DFT results

ordered MgBeS0.5Se1.5 [P3m1, trigonal] by mBJ+SOC => computed bandgap 4.03 eV
PbSnSSe [P2/m, monoclinic], under biaxial strain of +0.8% in the (010) plane by PBEsol => computed bandgap 0.00 eV
FrGaO2 [I-42d, tetragonal] by TASK => computed bandgap 4.80 eV
Au3NbSeS2Te [Cm, monoclinic] by HSE06 => computed bandgap 1.38 eV
Pd3CuZn2 [P4/mmm, tetragonal] by HSE06 => computed bandgap 0.00 eV
MgCd5S6 [C222, orthorhombic] by r2SCAN => computed bandgap 1.91 eV
B1 cadmium selenide by HSE06 => computed bandgap 0.35 eV [expt.: CdSe (phase not stated): band gap 1.74 eV (bulk material)]
HfZrTi2N4 [Pmm2] by r2SCAN => computed bandgap 0.00 eV
Pb2Hg4Se3S3 [P1], +3% biaxial strain in the (001) plane by HSE06 => computed bandgap 1.93 eV
Sc4Ru3Ir [Im-3m] by LDA (VWN) => computed bandgap 0.00 eV
K2CdSiS4 [C2, monoclinic] by PBEsol (remark: doubtful: it relaxed to a cell whose proportions differ from the given one's by over 8%) => computed bandgap 2.72 eV
Zr3GeO8 [C2/m, monoclinic] by r2SCAN => computed bandgap 2.82 eV
ScNbO4 (scandium niobate) [Cmc21, orthorhombic] by HSEsol => computed bandgap 4.56 eV [expt.: ScNbO4 (monoclinic wolframite-type, P2/c): band gap 4.8 eV (powder, UV-vis diffuse reflectance)]
SiC (silicon carbide) [P-6m2, hexagonal], +1% strain along [11-20], no Poisson relaxation by ωB97X => computed bandgap 7.11 eV [expt.: unstrained SiC (6H, P63mc): band gap 3.02 eV (0 K, indirect)]
Mg3BN3 (magnesium boron nitride) [P4/mmm, tetragonal] by rVV10 => computed bandgap 0.23 eV
Hf3N4 (hafnium(IV) nitride) [C2/m, monoclinic] by MS2 => computed bandgap 1.13 eV [expt.: Hf3N4 (I-43d): band gap 2.05 eV (soft X-ray absorption and emission spectroscopy)]
Ca2SSe [R-3m], +1.5% biaxial strain in the (0001) plane, other dimensions held by HSE06 => computed bandgap 3.22 eV
ordered Ag2TiSe0.5S0.5Te2 [Cm, monoclinic] by HSE06 => computed bandgap 0.87 eV
Na2CaHfTe4 [P2/m, monoclinic], under biaxial strain of -2.4% in the (001) plane by HSE06 => computed bandgap 0.66 eV
ZrSe5 [Cmcm, orthorhombic] by optB86b-vdW => computed bandgap 0.00 eV
LuAlSi2O7 [C2, monoclinic] by PBE0 => computed bandgap 7.46 eV
Mg2La2Ag3AuIn2 [C2, monoclinic] by HSE06 => computed bandgap 0.00 eV
Cu2Ga2SeS3 [C2] by LDA => computed bandgap 0.91 eV [expt.: CuGaS1.5Se0.5 (alloy, I-42d): band gap 2.29 eV (experimental value quoted from Samanta)]
Cu4Ni2Sn3Sb3 [R32], +3% biaxial strain in the (11-20) plane by optB88-vdW => computed bandgap 0.00 eV
Al3P2As [Imm2, orthorhombic] by DD-r2SCANH => computed bandgap 2.36 eV
Y4AsBiSb2 [Cmmm, orthorhombic], under biaxial strain of -2.4% in the (001) plane by HSE06 => computed bandgap 0.00 eV
3R-tantalum disulfide, -3% strain along [0001], no Poisson relaxation by LDA => computed bandgap 0.00 eV
BaLaRh2Ge2 [P4mm, tetragonal] by PBEsol => computed bandgap 0.00 eV
ZrAuIn [F-43m, cubic] by TPSSh => computed bandgap 0.71 eV
NaYPoTe [R-3m] by r2SCAN => computed bandgap 1.28 eV
Si7C [P-4m2, tetragonal], under biaxial strain of +0.5% in the (001) plane by HSE06 (remark: doubtful) => computed bandgap 0.33 eV
ordered Ba0.25Sr0.75NiSi [I4mm, tetragonal], +2.25% biaxial strain in (100), no Poisson relaxation by LDA => computed bandgap 0.00 eV